Within SCAN, PtIrGeSi in Pm is found to have a DOS within ~0.2 eV of EF of 0.142 states/eV per atom. Within BEEF-vdW, tetragonal CuO2Tl in P-4m2, #115 is found to have an average volume per atom of 16 Å³ per atom. Within DFT-HSE06, Sr2NiAg in P63/mmc (on the lattice of Sr2NiCu) is found to have a DOS within ~0.2 eV of EF of 0.667 states/eV per atom. tetragonal AsCHf4 in I41md, #109 was studied in SevenNet-0 (machine-learned potential) (remark: without LO-TO splitting), where its ω_max(Γ) equals 581 cm-1. Within PET-OMat-S (machine-learned potential), CaAu5 in P6/mmm is found to have a bulk modulus of 93 GPa. trigonal LaMnO6Sb in P312, #149 was studied in DFT-PBEsol, where its E_f equals -2.3 eV per atom. TiZr6Bi in P-3 was studied in HSEsol, where its DOS within ~0.4 eV of EF equals 1.030 states/eV per atom. Within mBJ, monoclinic Hg3S3TeZn in Pm, #6 is found to have a calculated band gap of 0.8 eV. When AgInSe2 (I-42d) is measured, the volume is 27.00 Å³/atom (diffraction). Within DFT-r2SCAN, AgInSe2 in P3m1 is found to have an average volume per atom of 28 Å³ per atom. tetragonal Hf2Ir in I4/mcm, #140 was studied in vdW-DF2, where its calculated band gap equals 0.0 eV. orthorhombic Se5Ti in Cmcm, #63 (at 0.5 GPa) was studied in SCAN+rVV10, where its average volume per atom equals 24 Å³ per atom. hexagonal GeNiTa in P-62m, #189 was studied in DFT-HSE06, where its DOS within ~0.2 eV of EF equals 0.379 states/eV per atom. rhombohedral Al5B2P7 in R3m, #160 was studied in DFT-HSE06, where its average volume per atom equals 18 Å³ per atom. Within DFT-r2SCAN, triclinic NbO6Ta3 in P-1, #2 (uniaxially strained by +2.4% along [100]) (remark: doubtful) is found to have a conduction-band effective mass of 1.84 m₀. monoclinic Br4CrLi2 in C2/m, #12 (+0.8% biaxial strain parallel to (010)) was studied in DFT-HSE06, where its distance from Li to its farthest first-shell neighbor equals 2.921 Å and its strain along the (010) plane normal equals -0.513 %. Within DFT-HSE06, trigonal Hg4Pb2SSe5 in P3m1, #156 is found to have an E_f of -0.3 eV per atom. Within HSE06+BSE, monoclinic InNbO8P2 in C2/m, #12 (at 3 GPa) is found to have a median photon energy hν for optical transitions of 5.971 eV. Within MACE-MPA-0 (machine-learned potential), Sc3Tl in Pm-3m is found to have an E_f of -0.2 eV per atom. Within DFT (LDA), trigonal FeO6PbTe in P-31m, #162 (remark: doubtful: it includes the strain energy of another functional's geometry) is found to have an energy relative to the P312 ordering of 161.9 meV per atom. Within DFT-PBEsol, Ca2CoNi3 in C2/m (+3.6% uniaxial strain along [010]) is found to have a DOS within ~0.4 eV of EF of 1.053 states/eV per atom, a largest local spin magnetic moment μ_spin of 1.091 μ_B, an E_strained − E_unstrained of 6.907 meV per atom and a uniaxial stress (+ tensile, − compressive) of 4.154 GPa. Experiment gives CuSO4 (CuSO4 type, Pnma) an ordered moment of 0.8 μB (for Cu, neutron diffraction). Within mBEEF, CuSO4 in C2/c is found to have a largest local spin magnetic moment μ_spin of 0.720 μ_B. Within DFT-HSE06, monoclinic BiNbO6Pb2 in C2/m, #12 is found to have a calculated band gap of 2.7 eV. Within rSCAN, orthorhombic Ge3SnTe4 in Pmmm, #47 is found to have an E_f of 0.0 eV per atom. cubic C3CsMnN3 in Fm-3m, #225 (uniaxially strained by -0.75% along [111]) was studied in DFT-PBEsol, where its unit-cell parameter a equals 9.961 Å, its calculated density equals 3.575 g/cm^3, its mean nearest-neighbour (NN) spacing equals 1.570 Å, its d_min(N–first shell) equals 1.186 Å, its distance from N to its farthest first-shell neighbor equals 1.186 Å and its mean transverse strain ε_trans equals 0.340 %.